r²SCAN+rVV10 predicts that CuCdCl$_4$·4H$_2$O (P$\bar{1}$, no. 2) has a transport spin polarization for the optimal current direction of 0.0 %, a maximum altermagnetic splitting ΔE$_{max}$ of 0.00 eV and an avg. altermagnetic splitting ΔE$_{avg}$ of 0.000 eV.
r²SCAN+rVV10 predicts that vacancy-ordered double perovskite Cs2PtCl6 has a cell volume per atom of 28.9 Å^3/atom. In the lab, it shows a volume of 29.35 Å³/atom (diffraction).